DFT results

When neutral Te on the I site (Te_I) in monoclinic BiTeO3I (P2_1/c, No. 14) (calculated in a cell of 24 atoms) is calculated with evGW@r2SCAN, the computed energy separation between the highest filled and lowest empty states is 2.033 eV. We ran HSE06 on a film, in (100) orientation, of HfGeTe (approx. thickness 10 Å, Si instead of the outermost Ge) and found that its DOS near E_F (about ±0.2 eV) is 0.233 states/eV per atom. When monoclinic PdYGe2 (P2_1/m, No. 11) is calculated with r2SCAN, the computed bandgap is 0.00 eV. When triclinic PtNi3Pd8 (P1, No. 1) is calculated with r2SCAN, the net magnetic moment μ is 0.49 μ_B/atom. We ran optB88-vdW on a neutral Sb vacancy (site 2 of 2) in Ba8Sb5Te (I-4) (28-atom cell) (remark: doubtful: the average over energy may be far from the value at the Fermi level itself, and can even change the other way) and found that its DOS near E_F (about ±0.4 eV) is 0.119 states/eV per atom. When tetragonal GaHgCdLiTe4 (I-4, No. 82) is calculated with TASK, the direction-averaged hole mass m_h (harmonic mean) is 0.317 m₀. We ran r2SCAN on N on the O site (N_O) (site 1 of 3) in monoclinic RuSrP2O8 (C2/m, No. 12) (3.12% N-doped) and found that its lattice constant a is 7.953 Å, its lattice parameter b is 5.232 Å, its unit cell dimension c is 7.432 Å, its d_avg (doped site to nearest atom) is 1.667 Å and its relative change in volume per atom is 0.200 %. When a (010)-oriented monoclinic WZnO4 surface (P2_1/c, No. 14) (4.7 Å thick film) is calculated with HSE06, the electron affinity is 3.69 eV. We ran LDA on B on the Al site (B_Al) in β-TiAl2O5 (1 of 12 replaced) and found that its computed largest energy gap near the Fermi level is 2.979 eV and its computed energy separation between the highest filled and lowest empty states is 2.979 eV. When YbHBr (P4/nmm) is calculated with PBEsol, the C44 is 15.65 GPa, the Voigt-Reuss-Hill Poisson ratio ν_VRH is 0.188, the isotropic aggregate V_P is 2.474 km/s, the speed of sound (shear waves, polycrystal) is 1.533 km/s and the θ_D^el is 189.8 K. When tetragonal Ni4Pt3Fe6Mn (P4mm, No. 99) is calculated with r2SCAN, the formation enthalpy is -0.19 eV/atom. We ran rSCAN on delafossite GaCuO2 and found that its computed largest energy gap near the Fermi level is 1.248 eV and its computed energy separation between the highest filled and lowest empty states is 1.248 eV. As measured, GaCuO2 (R-3m) has a band gap of 2.55 eV (powder, optical absorption). When the (100) surface of LaZrNbN3 (P21/m) (11.2 Å film) is calculated with r2SCAN, the average nearest-neighbor distance ⟨d_NN⟩ is 2.204 Å, the distance between the top and bottom atomic planes of the slab is 9.821 Å and the closest atom–atom distance is 2.049 Å. We ran vdW-DF3-opt2 on a film, in (110) orientation, of NiFeTi4 (thickness: approx. 8 Å) and found that its DOS near E_F (about ±0.2 eV) is 1.151 states/eV per atom. When a (10-10)-oriented trigonal NiPd2Te6 surface (P-31m, No. 162) (11.9 Å thick film) is calculated with r2SCAN+rVV10, the computed bandgap is 0.00 eV. We ran r2SCAN on orthorhombic AgRhCaSrN (Pmmm, No. 47) and found that its computed bandgap is 0.00 eV.